First-principles data

HSE06 run on spinel Y2MgTe4 finished: computed band gap Eg = 1.3 eV
HSE06 run on Ba2Nb2O7 (P-1, #2) finished: computed band gap Eg = 6.0 eV
HSE06 run on CaZn2As2 (P-3m1, #164) finished: computed band gap Eg = 1.3 eV
HSE06 run on In3CrF6 (R-3, #148) finished: computed band gap Eg = 2.1 eV
HSE06+D3 run on Ag2GeTe2S (Cmc21, #36) finished: computed band gap Eg = 0.8 eV
DD-r2SCANH with spin-orbit coupling run on ZnGa2GeN4 (Pmn21, #31) finished: computed band gap Eg = 3.7 eV; vs experiment: ZnGa2GeN4 (alloy, P63mc): band gap = 3.02 eV
r²SCAN run on In3CrO6 (Ia-3, #206) finished: computed band gap Eg = 1.8 eV
HSE06 run on Cu2GaAlSe4 (I-4, #82) finished: computed band gap Eg = 1.8 eV; vs experiment: CuAl0.5Ga0.5Se2 (alloy): band gap = 2.21 eV (single crystal, 10 K, from A exciton series, wavelength-modulated reflectivity)
an optimally tuned hybrid with spin-orbit coupling run on NbBO4 (I41/amd) finished: computed band gap Eg = 4.7 eV
HSE06 run on GaAl3O6 (P-1) finished: computed band gap Eg = 5.8 eV; vs experiment: GaAl3O6 (alloy, R-3c): band gap = 7.88 eV (film, XPS energy-loss onset)
HSE06 run on Cs2SnP2 (Ibam, #72) finished: computed band gap Eg = 2.1 eV
r2SCAN+rVV10 run on Ni3GaTe2 (P63/mmc, #194) finished: computed band gap Eg = 0.0 eV
HSE06 run on ZnSnSbP (Cc, #9) finished: computed band gap Eg = 0.9 eV
HSE06 run on Cu2In2Se3S (C2, #5) finished: computed band gap Eg = 0.9 eV; vs experiment: CuInSe1.5S0.5 (alloy, I-42d): band gap = 1.1 eV (film, 295 K, optical transmission)
r2SCAN+rVV10 run on OsSbTe (P21/c) finished: computed band gap Eg = 1.0 eV
HSE06 run on ScMo2O6 (P21/c) finished: computed band gap Eg = 0.6 eV
r²SCAN run on Nb3W (Fm-3m, #225) finished: computed band gap Eg = 0.0 eV
r2SCANh run on Ba2SrUO6 (P21/c, #14) finished: computed band gap Eg = 3.6 eV
r²SCAN run on BaGaBi2 (C2/m, #12) finished: computed band gap Eg = 0.0 eV
HSE06 run on Zn2SnO4 (R-3, #148) finished: computed band gap Eg = 2.9 eV
HSE06 run on RaTa2O6 (Cmcm, #63) finished: computed band gap Eg = 4.5 eV
DD-RSH-CAM with spin-orbit coupling run on AlTaO4 (Pbcn, #60) finished: computed band gap Eg = 6.2 eV
HSE06 run on Sr2CeO4 (Pbam, #55) finished: computed band gap Eg = 4.3 eV
HSE06 run on Rb2PtAs2 (Cmcm) finished: computed band gap Eg = 1.2 eV
r²SCAN run on Nd2Ru3Pd (R-3m, #166) (remark: 4f levels left out) finished: computed band gap Eg = 0.0 eV
r2SCAN+U run on Sr2LaFe2O7 (I4/mmm, #139) finished: computed band gap Eg = 0.0 eV
r²SCAN run on Ca3Ga3Al (Imm2, #44) finished: computed band gap Eg = 0.0 eV
r²SCAN run on AgSbTe2 (R-3m, #166) finished: computed band gap Eg = 0.0 eV; vs experiment: AgSbTe2 (rocksalt, Fm-3m): band gap = 0.01 eV
HSE06 run on Ga2Ge2O7 (C2/c, #15) finished: computed band gap Eg = 4.8 eV
GW (G0W0 from r2SCAN) run on AlS (R3m, #160) finished: computed band gap Eg = 2.8 eV
G0W0 with spin-orbit coupling run on Ba4SiBr4 (C2/m) finished: computed band gap Eg = 1.4 eV
r2SCANh run on ferroelectric LiNbO3 finished: computed band gap Eg = 4.9 eV; vs experiment: band gap = 3.76 eV (powder, diffuse reflectance)